Computed values

beta-CdH2O2
functional: rev-vdW-DF2
effective mass of electrons: 0.31 mₑ

BeSrF4 (No. 59)
functional: LAK
effective mass of electrons: 0.56 mₑ

Zn3Cd4SeTe6 (No. 8)
functional: PBE+D3
effective mass of electrons: 0.07 mₑ

Bi3SbS3Te3, ultrathin sheet, +1% biaxial strain in its plane
functional: PBE+D3
effective mass of electrons: 0.12 mₑ

Y2Bi2Se3Te3 (Cm)
functional: r2SCAN+D3(BJ)
effective mass of electrons: 0.27 mₑ

HfGe2SiO8 (P3)
functional: GGA-PBE
effective mass of electrons: 0.71 mₑ

YGa2AlN4 (No. 111)
functional: revTPSS
effective mass of electrons: 0.20 mₑ

rh-indium sesquioxide, +3% shear strain between [1-100] and [0001]
functional: DFT-LDA
effective mass of electrons: 0.15 mₑ
measured: unstrained In2O3 (Ia-3): electron mass = 0.3 m_e (density-of-states)

Ba2ZrPbO6 (No. 225), +1.5% biaxial strain in the (111) plane
functional: r²SCAN
effective mass of electrons: 0.37 mₑ

Cd3Br4Cl2 (No. 2), -2.4% biaxial strain in the (100) plane
functional: rev-vdW-DF2
effective mass of electrons: 0.28 mₑ

ScIn2AlO6 (No. 187)
functional: GGA-PBE
effective mass of electrons: 0.27 mₑ

LaLuY2O6 (Pm), -3% uniaxial strain along [010]
functional: GGA-PBEsol
effective mass of electrons: 0.94 mₑ

HgMg4Te5 (No. 82)
functional: LAK
effective mass of electrons: 0.23 mₑ

Li5TaSe5 (No. 12)
functional: LAK
remark: doubtful
effective mass of electrons: 0.44 mₑ

La3SiI5 (No. 2)
functional: GGA-PBEsol
remark: doubtful
effective mass of electrons: 0.93 mₑ

strontium titanium oxide (No. 99)
functional: revPBE
effective mass of electrons: 0.65 mₑ
measured: SrTiO3 (Pm-3m): electron mass = 1.5 mₑ (a cyclotron mass, at a low temperature, by quantum oscillations, on electron-doped single crystals)